Calculated properties

According to DFT (PBEsol), theta-TaN (P-6m2) has a V/N of 10.6 Å3/atom. Measurements on it find a volume of 10.78 Å³/atom (diffraction).

At the r2SCAN meta-GGA level, orthorhombic As₃GaIn₂ (Imm2) shows a V/N of 26.5 Å3/atom.

According to DFT (PBEsol), rhombohedral Bi₂NiO₆Sn (R3) has a V/N of 12.9 Å3/atom.

At the DFT (PBE) level, GaAl3N4 (R-3m) (-0.75% biaxial strain in the (11-20) plane) shows a V/N of 8.6 Å3/atom.

At the DFT (PBEsol) level, trigonal Al₂BGaN₄ (P3m1) (at 6 gigapascals) shows a V/N of 9.4 Å3/atom.

At the CHGNet 0.3.0 (machine-learned potential) level, hexagonal C₂SiW (P6₃mc) (-3% [112̄0] uniaxial strain) shows a V/N of 11.5 Å3/atom.

At the MACE-MPA-0 (machine-learned potential) level, monoclinic Li₇Mn₄O₁₂Rh (C2) shows a V/N of 9.2 Å3/atom.

According to DFT (PBEsol), Ta4Co6RhCu (Cm) (-0.8% biaxial strain in the (100) plane) has a V/N of 12.6 Å3/atom.

According to DFT (PBEsol), hexagonal antiperovskite Ba₃NSb has a V/N of 31.7 Å3/atom.

According to MACE-MPA-0 (machine-learned potential), ScInAl2Se6 (R3) has a V/N of 23.1 Å3/atom.

At the MACE-MPA-0 (machine-learned potential) level, monoclinic La₂LuO₆Y (Pm) (+3% [100] uniaxial strain) shows a V/N of 15.1 Å3/atom.

At the PET-OMAD-S (machine-learned potential) level, AuAgCd6 (R-3m) shows a V/N of 19.1 Å3/atom.

At the DFT (PBEsol) level, In2GaAlSbAs3 (Pmm2) shows a V/N of 26.8 Å3/atom.

At the DFT (PBEsol) level, rhombohedral C₇Si₆Sn (R3m) (-1% biaxial strain parallel to (0001)) shows a V/N of 10.9 Å3/atom.

According to DFT (PBEsol), orthorhombic BrI₂KSn (Amm2) (at 1.5 gigapascals) has a V/N of 40.9 Å3/atom.

According to PET-OMat-S+D3(BJ) (machine-learned potential), hexagonal C₇PbSi₄ (P6̄) (at 2 gigapascals) has a V/N of 12.6 Å3/atom.